Simulation summary

As measured, MgTe (phase not stated) has a cohesive energy of 132 kcal/mol (four-coordinate structure). AFQMC predicts that MgTe [#216] has a cohesive energy per atom of 3.052 eV per atom.

PBEsol gives Hf2WN3 [#71] a lowest q = 0 optical phonon frequency ν_opt (minus sign if imaginary) of -77.98 cm⁻¹.

r2SCAN predicts that CaCuAgSi2 [#119] has a 300 K lattice-scattering resistivity in the basal plane of 10.13 μΩ·cm, a c-axis electron-phonon resistivity at 300 K of 6.826 μΩ·cm, a dimensionless electron–phonon coupling λel-ph of 0.240 and an electron mean free path λ (300 K) of 16.81 nm.

r2SCAN predicts that Sr2CaSnTe2Se2 [#10] has a smallest first-neighbour distance of tin of 3.144 angstrom and a distance from Sn to its farthest first-shell neighbor of 3.160 angstrom.

BLYP predicts that VRh [#221] has a DOS within ~0.2 eV of EF of 1.621 states/eV per atom, a mean carrier speed at the Fermi energy of 2.722 10⁵ m/s, a degree of spin polarisation around EF of 60.69 % and a highest spin magnetic moment among all atomic sites of 1.377 μB.

rev-vdW-DF2 predicts that Ca3Ga2As4 [#15] has a formation enthalpy of -0.86 eV per atom.

r2SCAN predicts that Ni2Si3 [#194] has a formation enthalpy of -0.39 eV per atom.

HSE06 gives GeSi5C2 [#25] (uniaxially strained by +3.6% along [100], zero transverse strain) a ΔE vs. the undeformed cell of 15.66 meV/atom and a uniaxial stress σ (positive in tension) of 9.108 GPa.

PBEsol gives SnGe2C [#160] an average volume per atom of 19.2 Å³ per atom.

SCAN+rVV10 gives GaAlN2 [#166] (+2.25% [0001] uniaxial strain) an average volume per atom of 8.9 Å³ per atom.

r2SCAN gives In2S2Se [I41md] a length of lattice vector a of 7.402 angstrom, a c-axis lattice parameter of 11.41 angstrom, a crystallographic density Dx of 3.961 g/cm3, an average distance from each atom to its closest neighbor of 2.489 angstrom and a mean nearest-neighbour (NN) distance of indium for a coordination number of 4 of 2.523 angstrom.

r2SCAN gives TaAgZnIn [#99] a crystallographic density Dx of 11.17 g/cm3, an average distance from each atom to its closest neighbor of 2.797 angstrom, a length of lattice vector a of 2.975 angstrom, a c-axis lattice parameter of 7.881 angstrom and an average Ta-site bond length (13 nearest neighbors) of 2.977 angstrom.

r2SCAN predicts that CuAgSO4 [#82] has an average volume per atom of 13.3 Å³ per atom.

optB88-vdW gives Sc2Ru4ZnGa [#123] a DOS within ~0.2 eV of EF of 1.090 states/eV per atom.

rVV10 predicts that Pt5S3Se5Te2 [P3m1] (-1% biaxial strain in the (0001) plane) (remark: without LO-TO splitting) has a highest phonon wavenumber at q = 0 (without LO–TO splitting) of 287 cm⁻¹.

HSE06 predicts that Ir2ZnGa [P4/mmm] has a lowest q = 0 optical phonon frequency ν_opt (minus sign if imaginary) of 103.5 cm⁻¹.

PET-MAD-S 1.6 (machine-learned potential) gives Tl3BiS4 [#139] an average volume per atom of 25.7 Å³ per atom.

PBEsol predicts that Ti6CoCuRh4 [#139] (remark: doubtful: the cell and its end members may not have kept one structure) has an enthalpy of mixing ΔH_mix from the P4/mmm end members Ti3CoRh2 and Ti3CuRh2 of 7.223 meV/atom.

r2SCAN predicts that V2AuCu [#123] has a calculated bandgap of 0.00 eV.

PET-OMAD-S (machine-learned potential) predicts that Cd2HgZnSe4 [#38] has an average volume per atom of 26.8 Å³ per atom.

Experiment gives BiSbSe2Te (alloy, R-3m) a band gap of 0.16 eV (300 K, onset of infrared transmittance). r2SCAN+rVV10 predicts that BiSbSe2Te [P21/m] has a calculated smallest direct gap of 0.744 eV.

As measured, GaN (P63mc) has a transverse speed of sound of 4.444 km/s (single crystal, average of measured single-crystal elastic constants) and a Debye temperature of 592 K (calorimetric, T→0 limit from published cryogenic heat capacities). As measured, GaN (wurtzite, P63mc) has a longitudinal speed of sound of 8 km/s. r2SCAN gives zinc-blende GaN a longitudinal wave velocity of the polycrystalline aggregate of 7.524 km/s, a polycrystalline transverse sound velocity of 4.288 km/s and a θD from the mean sound velocity of 629.8 K.

HSE06 gives Cr2AlB [#194] (-0.8% [11-20] uniaxial strain) a lowest q = 0 optical phonon frequency ν_opt (minus sign if imaginary) of 139.6 cm⁻¹.

BEEF-vdW predicts that RhIn2 [#225] (remark: without LO-TO splitting) has a highest phonon wavenumber at q = 0 (without LO–TO splitting) of 147 cm⁻¹.